DFT results

crystal, symmetry, system, theory, result, lab value
hexagonal La2O2S, -, +0.8% biaxial strain in the (0001) plane, r2SCAN, "hole effective mass m_h* harmonically averaged over directions 1.693 m_0; E_strain 1.321 meV atom⁻¹; average in-plane normal stress (+ tensile, − compressive) 1.427 GPa", -
NiAsSe, #198, -, LDA, volume per atom 15.7 Å^3/atom, volume = 16.66 Å³/atom (diffraction)